Calculated properties

BEEF-vdW predicts that the (100) surface of KMnCl3 (P4/mbm) (10.3 Å film) (remark: not the ground state) has a maximum site-projected spin moment of 4.516 μ_B. HISS predicts that silver chromium manganese selenide (AgCr4MnSe8) (I-4m2, #119) has a maximum site-projected spin moment of 4.494 μ_B. r²SCAN+D3(BJ)-ATM predicts that an aluminum dopant on a titanium site in titanium tin sulfide (TiSnS4) (P-3m1, #164) (doped with 12.5% aluminum) has a maximum site-projected spin moment of 0.103 μ_B. HSE06 predicts that the (001) surface of PaCl4 (I41/amd) (11.2 Å film) has a maximum site-projected spin moment of 0.908 μ_B. PBEsol predicts that samarium rhodium oxide (SmRhO3) (Pnma, #62) has a maximum site-projected spin moment of 4.998 μ_B. HSE06 predicts that Bi2MnMgS4Br2(010) surface (C2/m, #12) (thickness t = 7.8 Å) (remark: not the ground state) has a maximum site-projected spin moment of 4.542 μ_B. r²SCAN+rVV10 predicts that CoHgC4N4Se4 (P1, #1) has a maximum site-projected spin moment of 2.478 μ_B. optPBE-vdW predicts that MnCu2GeS4 (I-42m, #121) has a maximum site-projected spin moment of 4.147 μ_B. Experimentally, MnCu2GeS4 (Pmn21) has an ordered moment of 4.3 μB (for Mn, neutron diffraction). HSE12s gives a sheet of VPtSSe3 (Cm) (1 layer) a maximum site-projected spin moment of 1.362 μ_B. PBEsol predicts that melilite CoSr2Ge2O7 has a maximum site-projected spin moment of 2.403 μ_B. Experiment gives CoSr2Ge2O7 (P-421m) an ordered moment of 2.81 μB (for Co, 2.5 K, neutron powder diffraction). HSE06 predicts that TbH2O2Cl (P21/m, #11) (remark: not the ground state) has a maximum site-projected spin moment of 5.892 μ_B. HSE12s predicts that MoCs2OCl5(100) surface (I4mm, #107) (thickness t = 10.7 Å) has a maximum site-projected spin moment of 0.507 μ_B. r²SCAN+D3(BJ)-ATM predicts that calcium vanadium oxide (Ca2VO3) (C2/m, #12) has a maximum site-projected spin moment of 2.303 μ_B. optB88-vdW gives a germanium dopant on an arsenic site (site 1 of 2) in barium silver arsenide (Ba8AgAs5) (I-4, #82) (doped with 20% germanium) (remark: doubtful: differences from other cells or methods may come from unequal k-meshes, smearings or other settings) a maximum site-projected spin moment of 0.248 μ_B. HISS predicts that copper manganese selenide (Cu4MnSe4) (I-42m, #121) has a maximum site-projected spin moment of 4.243 μ_B. HSE06+D3(BJ) predicts that a two-dimensional structure of DySI (Pmmn, #59) (1 ML) (remark: not the ground state) has a maximum site-projected spin moment of 4.929 μ_B. TM predicts that wurtz-stannite MnCu2SiSe4 has a maximum site-projected spin moment of 4.260 μ_B. r2SCAN predicts that copper vanadium oxide (CuV2O6) (P-1, #2) has a maximum site-projected spin moment of 0.662 μ_B. As measured, it has an ordered moment of 0.72 μB (triclinic, for Cu, 0 K, powder neutron diffraction with NMR extrapolation). r²SCAN+rVV10 gives a two-dimensional structure of alpha-TiCl3 (2-layer) a maximum site-projected spin moment of 0.896 μ_B. LDA gives a (11-20)-oriented slab of potassium iridium fluoride (KIrF6) (≈8-Å-thick layer, indices in the ordered crystal's lattice basis) a maximum site-projected spin moment of 1.226 μ_B. HSE06 predicts that Bi substituting for Zn (site 2 of 3) in Zn3Mo2O9 (P21/m) (1 in 6) (remark: doubtful: differences from other cells or methods may come from unequal k-meshes, smearings or other settings) has a maximum site-projected spin moment of 0.203 μ_B. r²SCAN+rVV10 predicts that a two-dimensional structure of CdCl2-type CoCl2 (R-3m, #166) (1 ML) has a maximum site-projected spin moment of 2.626 μ_B. HSE06 predicts that the (100) facet of copper iron tin sulfide (Cu2FeSnS4) (I-42m, #121) (thickness t = 10.8 Å) (remark: not the ground state) has a maximum site-projected spin moment of 3.573 μ_B. HSE06+D3(BJ) gives a sheet of VSCl (C2/m) (1 layer) a maximum site-projected spin moment of 1.895 μ_B.